Formula  Space group  System  Theory  Ionization energy [eV]  expt.
monoclinic BaThTe$_{4}$(110) slab  C2/m, No. 12  17.1 Å thin film  r²SCAN+D4  4.73  -
Te8S  C2  (100) surface, 3.7 Å film  GGA-PBEsol  4.97  -
rhombohedral Bi$_{2}$Te$_{2}$S  R$\bar{3}$m, No. 166  two-dimensional crystal, 1 monolayer  LDA  5.58  -
CdHgS2  Pmn21  (100) surface, 8.5 Å film  r²SCAN  6.14  -
cubic double perovskite Ba$_{2}$CaMoO$_{6}$(110) slab  -  5.9 Å thin film  r²SCAN  4.91  -
monoclinic ZnP$_{2}$O$_{6}$(001) slab  C2/c, No. 15  7.1 Å thin film  GGA-PBE  6.87  -
rhombohedral ordered Cd$_{0.5}$Zn$_{0.5}$Te(11$\bar{2}$0) slab  R3m, No. 160  4.5 Å thin film  GGA-PBE  5.44  -
monoclinic MgZn$_{2}$S$_{3}$(010) slab  Cc, No. 9  17.2 Å thin film  GGA-PBEsol  5.91  -
rhombohedral ordered Mg$_{0.5}$Cd$_{0.25}$Zn$_{0.25}$O(11$\bar{2}$0) slab  R$\bar{3}$m, No. 166  7.7 Å thin film  PBE+D3(BJ)  4.64  -
BaTe  -  (110) thin film, approx. thickness 10 Å, Pb instead of the outermost Ba  r²SCAN+rVV10  5.52  -
cubic ZrOSe(001) slab  P2$_{1}$3, No. 198  5.8 Å thin film  HSE03  5.68  -
tetragonal LaOI  P4/nmm, No. 129  two-dimensional crystal, 2 ML  revPBE+D3(BJ)  6.42  -
rhombohedral ordered In$_{0.6}$Al$_{0.4}$P(11$\bar{2}$0) slab  R3m, No. 160  4.1 Å thin film  GGA-PBEsol  5.70  -
ferroelectric LiTaO$_{3}$(11$\bar{2}$0) slab  -  5.1 Å thin film  LDA  6.59  -
β-Sn$_{3}$N$_{4}$(0001) slab  -  3.4 Å thin film  LDA  6.38  Sn3N4 (Fd-3m): ionisation energy = 5.9 eV (film)
t-ZrO$_{2}$(101) slab  -  11.8 Å thin film  LDA  6.92  -